DFT results

Q: What does PET-MAD-S 1.6 (machine-learned potential) give for BaAuGe2 (space group Cmcm) (remark: without LO-TO splitting)?
A: The highest-frequency Γ mode without LO–TO splitting is 205 cm-1.

Task: estimate the PET-OMat-S (machine-learned potential) result for orthorhombic Al$_6$Mn.
Answer: heat of formation -0.2 eV/atom
When it is measured, the formation enthalpy is -86.65 kJ/mol.